Calculated properties

| Crystal | Space group | System | measured | Method | Remark | Result |
|---|---|---|---|---|---|---|
| Pt3Si | I4/mcm | - | a = 5.46, c = 7.86 Å (U3Si type); Pt3Si (α, low-temperature, GePt3 type, C2/m): density = 17.56 g/cm³ | DFT (r2SCAN) | - | ρ 17.29 g/cc; average nearest-neighbour interatomic distance 2.493 angstrom; cell length a 5.490 angstrom; unit-cell edge length c 7.818 angstrom; average distance from the Si site to its 12 nearest neighbors 2.769 angstrom |
| CdPd5As | P4/mmm | - | a = 3.976, c = 6.987 Å (powder XRD) | DFT (r2SCAN) | - | ρ 10.58 g/cc; average nearest-neighbour interatomic distance 2.588 angstrom; cell length a 4.005 angstrom; unit-cell edge length c 7.043 angstrom; average distance from the Cd site to its 12 nearest neighbors 2.850 angstrom |
| Rb3Ag3Sb2 | R-3m | - | - | DFT (r2SCAN) | - | ρ 5.024 g/cc; average nearest-neighbour interatomic distance 3.134 angstrom; cell length a 6.402 angstrom; unit-cell edge length c 23.00 angstrom; avg. 1NN shell distance (Rb site) 3.971 angstrom |
| SnCdBaO4 | Pmc21 | - | - | DFT (r2SCAN) | - | ρ 6.665 g/cc; average nearest-neighbour interatomic distance 2.194 angstrom; cell length a 3.329 angstrom; unit-cell edge length b 6.576 angstrom; unit-cell edge length c 9.841 angstrom; mean separation ⟨d⟩ between barium and its 7 closest neighbors 2.710 angstrom |
| In4Cs4PoTe3 | I4mm | - | - | DFT (r2SCAN) | - | ρ 4.907 g/cc; average nearest-neighbour interatomic distance 3.476 angstrom; cell length a 7.523 angstrom; unit-cell edge length c 18.92 angstrom; average distance from the In site to its 4 nearest neighbors 3.273 angstrom |
| LaPt4Zn | P-6m2 | - | - | DFT (r2SCAN) | - | ρ 14.76 g/cc; average nearest-neighbour interatomic distance 2.738 angstrom; cell length a 5.465 angstrom; unit-cell edge length c 4.284 angstrom; average distance from the Zn site to its 6 nearest neighbors 2.650 angstrom |
| VSe | P-6m2 | - | - | DFT (r2SCAN) | - | ρ 6.981 g/cc; average nearest-neighbour interatomic distance 2.510 angstrom; cell length a 3.314 angstrom; unit-cell edge length c 3.249 angstrom; average distance from the V site to its 6 nearest neighbors 2.510 angstrom |
| ZrHf2Ru3 | P4/mmm | - | - | DFT (r2SCAN) | - | ρ 12.23 g/cc; average nearest-neighbour interatomic distance 2.802 angstrom; cell length a 3.240 angstrom; unit-cell edge length c 9.719 angstrom; average distance from the Hf site to its 8 nearest neighbors 2.800 angstrom |
| ReSSe | F-43m | - | - | DFT (r2SCAN) | - | ρ 8.663 g/cc; average nearest-neighbour interatomic distance 2.425 angstrom; cell length a 9.696 angstrom; mean separation ⟨d⟩ between selenium and its 3 closest neighbors 2.634 angstrom |
| GaB3AsBi3 | Cm | - | - | DFT (r2SCAN) | - | ρ 7.911 g/cc; average nearest-neighbour interatomic distance 2.254 angstrom; cell length a 7.863 angstrom; unit-cell edge length b 7.820 angstrom; unit-cell edge length c 6.695 angstrom; lattice parameter β (conventional cell) 124.9 deg |
| Cd4S2TeSe | I-4m2 | - | - | DFT (r2SCAN) | - | ρ 6.508 g/cc; average nearest-neighbour interatomic distance 2.726 angstrom; cell length a 5.702 angstrom; unit-cell edge length c 11.30 angstrom; mean separation ⟨d⟩ between selenium and its 6 closest neighbors 2.880 angstrom; mean separation ⟨d⟩ between tellurium and its 6 closest neighbors 2.906 angstrom |
| In2Co | I4/mcm | - | In2Co (CuMg2 type, Fddd): density = 8.68 g/cm³ | DFT-PBEsol | - | ρ 8.752 g/cc; average nearest-neighbour interatomic distance 2.650 angstrom; cell length a 6.233 angstrom; unit-cell edge length c 5.637 angstrom; average distance from the Co site to its 10 nearest neighbors 2.684 angstrom |
| Lu2SiO5 | I41/amd | - | Lu2SiO5 (C2/c): density = 7.4 g/cm³ (Ce-activated scintillator) | DFT (r2SCAN) | - | ρ 6.849 g/cc; average nearest-neighbour interatomic distance 1.853 angstrom; cell length a 5.807 angstrom; unit-cell edge length c 13.17 angstrom; average distance from the Lu site to its 6 nearest neighbors 2.219 angstrom |
| Ru2YSrSi2 | P4mm | - | - | DFT (r2SCAN) | - | ρ 5.600 g/cc; average nearest-neighbour interatomic distance 2.632 angstrom; cell length a 4.227 angstrom; unit-cell edge length c 7.217 angstrom; average distance from the Sr site to its 10 nearest neighbors 3.333 angstrom |
| VTi2B6 | P6/mmm | - | - | DFT (r2SCAN) | - | ρ 4.731 g/cc; average nearest-neighbour interatomic distance 1.936 angstrom; cell length a 5.216 angstrom; unit-cell edge length c 3.151 angstrom; average distance from the V site to its 12 nearest neighbors 2.340 angstrom |
| LuBa2AsO6 | Fm-3m | - | - | DFT (r2SCAN) | - | ρ 7.660 g/cc; average nearest-neighbour interatomic distance 2.102 angstrom; cell length a 8.133 angstrom; average distance from the As site to its 6 nearest neighbors 1.865 angstrom |
| Al3GaIn2As6 | P31m | - | - | DFT (r2SCAN) | - | ρ 4.671 g/cc; average nearest-neighbour interatomic distance 2.480 angstrom; cell length a 7.105 angstrom; unit-cell edge length c 6.748 angstrom; average distance from the As site to its 4 nearest neighbors 2.520 angstrom |
| BN | F-43m | ε_[001] = +1%, uniaxial | unstrained BN (c-BN, F-43m): density = 3.487 g/cm³ (298 K) | DFT (r2SCAN) | - | ρ 3.482 g/cc; average nearest-neighbour interatomic distance 1.567 angstrom; distance from boron to the closest atom in its first coordination shell 1.567 angstrom; first-shell B bond distance (max.) 1.567 angstrom; mean transverse strain ε_trans -0.169 % |
| SnGeC4 | P3m1 | - | - | DFT-PBEsol | - | ρ 6.119 g/cc; average nearest-neighbour interatomic distance 1.806 angstrom; cell length a 2.777 angstrom; unit-cell edge length c 19.45 angstrom; average distance from the C site to its 4 nearest neighbors 1.784 angstrom |
| GaS | Pnnm | - | GaS (P63/mmc): density = 3.86 g/cm³ (298 K) | DFT-PBEsol | - | ρ 4.246 g/cc; unit-cell edge length c 3.641 angstrom |
| CaSbN | P21/m | - | - | DFT-PBEsol | - | ρ 4.831 g/cc; average nearest-neighbour interatomic distance 2.141 angstrom; cell length a 4.876 angstrom; unit-cell edge length b 4.323 angstrom; unit-cell edge length c 5.735 angstrom; lattice parameter β (conventional cell) 90.83 deg |
| Ga3AlP3Sb | R3m | - | - | hybrid DFT (HSE06) | - | ρ 4.178 g/cc; average nearest-neighbour interatomic distance 2.421 angstrom; cell length a 7.972 angstrom; unit-cell edge length c 9.767 angstrom; mean separation ⟨d⟩ between gallium and its 4 closest neighbors 2.444 angstrom |
| WMo2CoRu | Fmm2 | - | - | DFT (r2SCAN) | - | ρ 12.44 g/cc; average nearest-neighbour interatomic distance 2.575 angstrom; mean separation ⟨d⟩ between cobalt and its 14 closest neighbors 2.781 angstrom; mean separation ⟨d⟩ between ruthenium and its 14 closest neighbors 2.822 angstrom |
| TiAg2 | Cmcm | - | - | DFT (r2SCAN) | not the ground state | ρ 8.666 g/cc; average nearest-neighbour interatomic distance 2.855 angstrom; cell length a 8.591 angstrom; unit-cell edge length b 4.958 angstrom; unit-cell edge length c 4.743 angstrom; minimum Ag–neighbor distance d_min 2.854 angstrom |